Calculated properties

beta-manganese pyrovanadate [C2/m], (1 1 0) facet, 5.1 Å thin film; DFT-PBE; E_vac − E_CBM 4.9 eV [experiment: Mn2V2O7 (phase not stated): electron affinity 3.9 eV (film, n-type, undoped, UPS and optical gap)]
ordered Ga0.5Al0.5Sb [R3m], (11-20) facet, 6.6 Å thin film; DFT-PBE; E_vac − E_CBM 4.7 eV
ordered Sb2Se1.5Te1.5 [C2/m], (0 1 0) facet, 4.2 Å thin film; DFT-PBEsol; E_vac − E_CBM 3.7 eV
CsYHgSe3 [Cmcm], (1 1 0) facet, 8.1 Å thin film; DFT-PBEsol; E_vac − E_CBM 3.1 eV
tungsten disulfide [P63/mmc], 2D slab, 2 layers thick; DFT (LDA); E_vac − E_CBM 4.2 eV [experiment: WS2 (R3m): electron affinity 3.62 eV (film, 1 layer, inverse photoemission with UPS)]
Si2N2O [Cmc21], (110) surface, 9.4 Å film; HSE06@PBE; E_vac − E_CBM 2.5 eV
W2Mo2S5Se3, sheet; LAK (remark: doubtful); E_vac − E_CBM 3.7 eV
ordered W0.5Mo0.5S2, neutral vacancy on the S sublattice (next to 2 Mo and 1 W) in a sheet, supercell of 36 atoms; PBE0; E_vac − E_CBM 4.2 eV
hexagonal lanthanum chloride, (0001) facet, 4.4 Å thin film; PW91; E_vac − E_CBM 3.6 eV
ordered Cs0.5Rb0.5H [R-3m], (11-20) facet, 6.6 Å thin film; WC; E_vac − E_CBM 1.1 eV
SnHfO3 [R-3], 2D slab, 1-layer; rev-vdW-DF2; E_vac − E_CBM 2.1 eV
wurtzite AlAs [P63mc], (11-20) surface, 4.0 Å film; PBE0@PBE; E_vac − E_CBM 3.1 eV [experiment: AlAs (zincblende, F-43m): electron affinity 3.5 eV (298 K)]
GeAsSe, 2D slab; DFT-PBE; E_vac − E_CBM 3.9 eV
wurtzite gallium arsenide, (11-20) facet, 6.0 Å thin film; DFT-PBEsol; E_vac − E_CBM 4.5 eV [experiment: GaAs (F-43m): electron affinity 4.05 eV]
BeSiCTe [R3m], sheet, 1 layer; DFT (LDA) (remark: doubtful); E_vac − E_CBM 4.9 eV
SnPtS2Se2 [C2/m], sheet, 2 layers; rev-vdW-DF2; E_vac − E_CBM 4.9 eV
GeSb2Se2Te2 [R3m], 2D slab, 2 layers thick; rev-vdW-DF2 (remark: doubtful); E_vac − E_CBM 5.2 eV
Cu2InGaO4 [P-3m1], (11-20) facet, 7.8 Å thin film; DFT (LDA); E_vac − E_CBM 4.8 eV
BiSbTe3 [P2/m], 2D slab, 2 layers thick; PBE+D3(BJ); E_vac − E_CBM 4.3 eV
Hg3SeTe2 [P3m1], (11-20) facet, 9.1 Å thin film; DFT-PBE; E_vac − E_CBM 4.2 eV
Zn4PbGe3O8, 2D slab; AM05 (remark: doubtful); E_vac − E_CBM 2.4 eV
HgZn2S2Se [Imm2], (100) surface, 3.9 Å film; DFT-PBEsol; E_vac − E_CBM 3.8 eV
BiSb3Se2Te4 [Cm], 2D slab, 2 layers thick; PBE+D3(BJ); E_vac − E_CBM 4.4 eV
sodium yttrium fluoride, (11-20)-oriented slab, thickness ≈ 8 Å, indexed as {110} in the underlying cubic cell, Sc substituted for the outermost Y; DFT (LDA); E_vac − E_CBM 2.1 eV
MgCdSe2 [R3m], (11-20) surface, 10.8 Å film; DFT-PBEsol; E_vac − E_CBM 4.1 eV
Si4H, 2D slab; DFT-PBEsol; E_vac − E_CBM 3.8 eV
ordered InSe0.5S0.5 [P63mc], 2D slab, 3 layers thick; r2SCAN+D3(BJ) (remark: doubtful); E_vac − E_CBM 4.9 eV
magnesium orthostannate [Pbam], (1 0 0) facet, 10.4 Å thin film; PBEsol+D3; E_vac − E_CBM 4.8 eV
rock-salt strontium selenide [Fm-3m], (1 1 0) facet, 11.0 Å thin film; DFT-PBEsol; E_vac − E_CBM 2.4 eV [experiment: SrSe (Fm-3m): electron affinity 1.77 eV (temperature dependence of conductivity and thermionic emission)]
LaSO [Cmce], (1 1 0) facet, 5.4 Å thin film; DFT-PBEsol; E_vac − E_CBM 1.9 eV
silica, (001)-oriented slab, ca. 9 Å thick, outermost oxygen exchanged for selenium; DFT (LDA); E_vac − E_CBM 4.5 eV
2H-copper gallium oxide [P63/mmc], (11-20) facet, 4.5 Å thin film; DFT-PBEsol; E_vac − E_CBM 4.1 eV